Simulation summary

* monoclinic Ir8MnAs23 (Pm, no. 6): DFT-r2SCAN volume 19.3 Å³ per atom
* FeB-type CuYb: r²SCAN+rVV10 volume 21.1 Å³ per atom [experimental value: volume = 23.26 Å³/atom (diffraction)]
* tetragonal hafnium(IV) fluoride (HfF4) (I4/mmm, no. 139), NM calculation: DFT-r2SCAN volume 13.2 Å³ per atom [experimental value: HfF4 (C2/c): volume = 11.89 Å³/atom (diffraction)]
* trigonal Mn2LiI6 (P-31m, no. 162): r²SCAN+rVV10 volume 32.4 Å³ per atom
* rhombohedral Ga2Ti3C2 (R-3m, no. 166): DFT-r2SCAN volume 13.3 Å³ per atom
* cubic FeCu3Se4 (P-43m, no. 215): DFT-r2SCAN volume 21.1 Å³ per atom
* triclinic MnBi8Y7Sr16O48 (P-1, no. 2): r²SCANh volume 14.5 Å³ per atom
* CdZn3Te4 (I-42m): DFT-r2SCAN volume 30.1 Å³ per atom
* monoclinic Zr3S4 (C2/m, no. 12): DFT-r2SCAN volume 19.9 Å³ per atom
* orthorhombic TlAuK (Pnma, no. 62): DFT-r2SCAN volume 29.2 Å³ per atom
* triclinic Pd8SiSe15O40 (P1, no. 1): HSE06+D3 volume 14.2 Å³ per atom
* CuAu-type copper indium telluride: r²SCAN+rVV10 volume 29.8 Å³ per atom [experimental value: CuInTe2 (I-42d): volume = 29.33 Å³/atom (diffraction)]
* Ca2Ni6As5 (C2/m): DFT-r2SCAN volume 15.4 Å³ per atom
* triclinic Co3Ca5Si4O16 (P-1, no. 2): DFT-r2SCAN volume 12.6 Å³ per atom
* monoclinic hafnium dioxide: DFT (LDA) volume 11.1 Å³ per atom [experimental value: volume = 11.53 Å³/atom (diffraction)]
* monoclinic Mn15Ca8KSb16 (Cm, no. 8): r²SCAN+rVV10 volume 26.6 Å³ per atom
* rhombohedral Al31FeO48 (R3, no. 146): PBE0 volume 8.5 Å³ per atom
* orthorhombic NbBi3O7 (C2221, no. 20): DFT-HSE06 volume 14.8 Å³ per atom
* rhombohedral bismuth (R-3m, no. 166): rev-vdW-DF2 volume 35.9 Å³ per atom [experimental value: volume = 35.07 Å³/atom (78 K, diffraction)]
* tetragonal Ni2CaGe2 (I4/mmm, no. 139): DFT-r2SCAN volume 16.4 Å³ per atom
* tetragonal AlZn3Pd4 (I4/mmm, no. 139): DFT-r2SCAN volume 14.0 Å³ per atom
* cubic Cd4MgSc3 (Im-3m, no. 229): DFT-r2SCAN volume 21.5 Å³ per atom
* Mg3N2 (Pmma): r²SCAN+rVV10 volume 12.3 Å³ per atom
* NaErP2S6 (P-1): DFT-r2SCAN volume 22.4 Å³ per atom
* monoclinic Al7AgY24O48 (Cm, no. 8): DFT-r2SCAN volume 13.2 Å³ per atom
* MnCo (P4/mmm): DFT-r2SCAN volume 11.8 Å³ per atom
* norsethite barium magnesium carbonate (R-3c, no. 167): r²SCAN+rVV10 volume 12.0 Å³ per atom [experimental value: BaMg(CO3)2 (R32): volume = 12.19 Å³/atom (diffraction)]
* Mn16Rh15AgSi16 (Cm): DFT-PBEsol volume 13.2 Å³ per atom
* orthorhombic tungsten difluoride dioxide (WO2F2) (Pmc21, no. 26): r²SCAN+D4 volume 19.4 Å³ per atom
* CuZnSb (F-43m): DFT-r2SCAN volume 18.5 Å³ per atom
* ferroelectric LN: DFT-r2SCAN volume 10.6 Å³ per atom [experimental value: volume = 10.55 Å³/atom (diffraction)]
* NaCl-type neodymium bismuthide: r²SCAN+rVV10 volume 34.0 Å³ per atom [experimental value: volume = 33.14 Å³/atom (diffraction)]